First-principles data

- tetragonal SrHfO3 (I4/mcm): revPBE formation energy -3.16 eV atom⁻¹; vs experimental value: SrHfO3 (Pnma): formation enthalpy -426.26 kcal/mol (298 K)
- AuSbTe2 (R3m, rhombohedral): MACE-MPA-0 (machine-learned potential) formation energy -0.11 eV atom⁻¹
- BaSi (Cmcm, orthorhombic): SevenNet-0 (machine-learned potential) formation energy -0.46 eV atom⁻¹; vs experimental value: formation enthalpy -100 kJ/mol (give or take 0.03, by Knudsen effusion)
- AuGa (Pnma): GGA-PBE formation energy -0.24 eV atom⁻¹
- In4Ga2As3P3 (P1, triclinic): MACE-MPA-0 (machine-learned potential) formation energy -0.28 eV atom⁻¹
- Mo3CoB3 (Cmcm, orthorhombic): PW91 (remark: doubtful: it includes the strain energy of another functional's geometry) formation energy -0.51 eV atom⁻¹
- TaNb2CN2 (Immm, orthorhombic): PET-OMAD-S (machine-learned potential) formation energy -1.03 eV atom⁻¹
- TiOCl (Pmmn, orthorhombic): rVV10 formation energy -2.50 eV atom⁻¹; vs experimental value: formation enthalpy -761.5 kJ/mol (FeOCl type, 298 K)
- ordered CuInS0.5Se1.5 (C2, monoclinic): GGA-PBEsol formation energy -0.40 eV atom⁻¹
- Sc3Al2N5 (C2/m): SevenNet-0+D3(BJ) (machine-learned potential) formation energy -1.75 eV atom⁻¹
- Ge2Sb2Se3S2 (Cm, monoclinic): GGA-PBE (remark: doubtful: it includes the strain energy of another functional's geometry) formation energy -0.20 eV atom⁻¹
- Cs3CuO (P63/mmc, hexagonal): r²SCAN formation energy -0.51 eV atom⁻¹
- ordered In0.2Ga0.4Al0.4Sb0.4As0.6 (Cm, monoclinic): AM05 (remark: doubtful: it includes the strain energy of another functional's geometry) formation energy -0.21 eV atom⁻¹
- YGaO3 (R-3c): SevenNet-l3i5 (machine-learned potential) formation energy -2.63 eV atom⁻¹
- ordered In0.5Ga0.25Al0.25N (P3m1, trigonal): GGA-PBE formation energy -0.32 eV atom⁻¹
- Hf5Zr (P-6m2): PET-MAD-S 1.6 (machine-learned potential) formation energy 0.00 eV atom⁻¹
- ordered Hf0.2Zr0.8N (R-3m, rhombohedral): PET-OMat-S (machine-learned potential) formation energy -1.82 eV atom⁻¹
- Ge5SiAsP5 (Cm): r2SCAN+D3(BJ) formation energy -0.05 eV atom⁻¹
- ordered PtPdSe3Te0.5S0.5 (P1, triclinic): r²SCAN (remark: doubtful: it includes the strain energy of another functional's geometry) formation energy -0.31 eV atom⁻¹
- Li2HCl (R-3m, rhombohedral): r²SCAN formation energy -1.17 eV atom⁻¹
- HfZrTaSe6 (Cm, monoclinic), sheet, 1 layer: PBE+D3(BJ) formation energy -1.02 eV atom⁻¹
- MoFeAl (I4mm, tetragonal): GGA-PBEsol formation energy -0.24 eV atom⁻¹
- MgBiSbO6 (P42nm, tetragonal): SevenNet-l3i5 (machine-learned potential) formation energy -1.49 eV atom⁻¹
- WMoN (R3m, rhombohedral): GGA-PBEsol formation energy -0.32 eV atom⁻¹